crystal; space group; system; expt.; theory; remark; result
GdCuO3; Pnma; -; -; r2SCAN meta-GGA; without LO-TO splitting; ω_max(Γ) 625 1/cm
CaMo2O7; #4; -; -; r2SCAN meta-GGA; has imaginary modes; "most negative vibrational frequency of the lattice -26 1/cm; maximum phonon wavenumber 1009 1/cm; highest LO phonon frequency at Γ 1009 1/cm"
vanadium pentoxide; #43; -; V2O5 (Pmmn): highest zone-centre phonon = 992 cm⁻¹ (Raman spectroscopy); r2SCAN meta-GGA; without LO-TO splitting; ω_max(Γ) 1077 1/cm
LaAuO3; #57; conduction-band electrons; -; HSE06+SOC; -; "Seebeck coefficient at 900 K and a carrier concentration of 1e+18 cm⁻³ -797 μV K⁻¹; Seebeck coefficient at 900 K and a carrier concentration of 1e+19 cm⁻³ -599 μV K⁻¹; Seebeck coefficient at 900 K and a carrier concentration of 1e+20 cm⁻³ -401 μV K⁻¹; Seebeck coefficient at 900 K and a carrier concentration of 1e+21 cm⁻³ -211 μV K⁻¹"